According to HSEsol, cubic double perovskite strontium nickel tungstate has a theoretical energy band gap of 3.73 eV. When Sr2NiWO6 (I4/m) is measured, the optical gap is 3.17 eV (from a Tauc plot for direct transitions, at room temperature, by diffuse reflectance, on a powder). At the PBE+D3(BJ) level, thortveitite-type indium digermanate (#12) (+0.5% uniaxial strain along [001]) shows a theoretical energy band gap of 1.69 eV. Experimentally, unstrained In2Ge2O7 (C2/m) has a band gap of 4.43 eV. At the PBEsol level, trigonal Mo$_{4}$BCP$_{2}$ (#164) shows a theoretical energy band gap of 0.00 eV. At the MS2 level, a freestanding sheet of FeBiSbTe$_{4}$ shows a theoretical energy band gap of 0.00 eV.